compound, space group, method, shear modulus G [GPa], elastic modulus [GPa], Poisson ratio, ρ [g/cm³], bulk modulus B [GPa], universal elastic anisotropy (AU), experiment
tetragonal Mn2MgO4, "I4_1/a, no. 88", r²SCAN+U, 60.2, 161, 0.33, 4.35, 161, 1.0, "Mn2MgO4 (tetragonal spinel, I41/amd): bulk modulus = 156 GPa (high-pressure synchrotron powder XRD)"